Calculated properties

anti-rutile Ti2N, Ta_Ti defect, substituted fraction x = 1/16
functional: r2SCAN meta-GGA
a: 4.948 Å
unit cell dimension c: 3.027 Å
average of the 3 shortest interatomic distances from the doping site: 2.113 Å
volume change per atom: 0.624 %

Ir3Cu2 [R-3m], Mn_Ir defect (next to 6 Cu and 6 Ir), substituted fraction x = 1/21
functional: DFT (PBEsol)
a: 2.670 Å
unit cell dimension c: 31.96 Å
average of the 12 shortest interatomic distances from the doping site: 2.633 Å
volume change per atom: -0.270 %

Sr3TiAl2O9 [P-3m1], Zn_Al defect, substituted fraction x = 1/6
functional: r2SCAN meta-GGA
a: 5.443 Å
unit cell dimension c: 6.675 Å
average of the 6 shortest interatomic distances from the doping site: 1.994 Å
volume change per atom: 1.322 %

RbAg3Te2 [P-1], Co_Ag defect (next to 7 Ag and 3 Te), substituted fraction x = 1/18
functional: r2SCAN meta-GGA
a: 4.572 Å
b lattice parameter: 9.131 Å
unit cell dimension c: 9.271 Å
volume change per atom: -0.699 %

Ca2Mg9La [C2/m], Zn substituting for Mg (site 3 of 3), 1 in 27
functional: r2SCAN meta-GGA
a: 10.55 Å
b lattice parameter: 6.161 Å
unit cell dimension c: 10.52 Å
average of the 7 shortest interatomic distances from the doping site: 2.959 Å
volume change per atom: -1.493 %

LaPdAs [P63/mmc]
functional: r2SCAN meta-GGA
a: 4.405 Å
unit cell dimension c: 8.009 Å

Mg12CSe11 [R3], well-separated dopants
functional: r2SCAN meta-GGA
a: 14.50 Å
unit cell dimension c: 20.05 Å
shortest C–C distance: 6.641 Å

GaAl4As2Sb3 [I-4m2]
functional: r2SCAN meta-GGA
a: 4.228 Å
unit cell dimension c: 29.88 Å

CrAl5 [C2/c]
functional: DFT (PBEsol)
a: 8.370 Å
b lattice parameter: 4.832 Å
unit cell dimension c: 9.016 Å

gamma-TeO2
functional: HSE06 hybrid DFT
a: 4.489 Å
b lattice parameter: 4.938 Å
unit cell dimension c: 8.905 Å
experiment: a = 4.351, b = 4.898, c = 8.576 Å (diffraction, on the paper's own axes)

SnSi5C4Ge2 [Pmm2], N_C defect (site 1 of 4), substituted fraction x = 1/16
functional: r2SCAN meta-GGA
a: 3.401 Å
b lattice parameter: 3.423 Å
unit cell dimension c: 14.71 Å
average of the 4 shortest interatomic distances from the doping site: 1.995 Å
volume change per atom: -0.184 %

PdNb2S6 [C2/m]
functional: r²SCAN+D3(BJ)
a: 11.81 Å
b lattice parameter: 3.274 Å
unit cell dimension c: 9.940 Å
angle β between the conventional lattice vectors a and c: 115.6 deg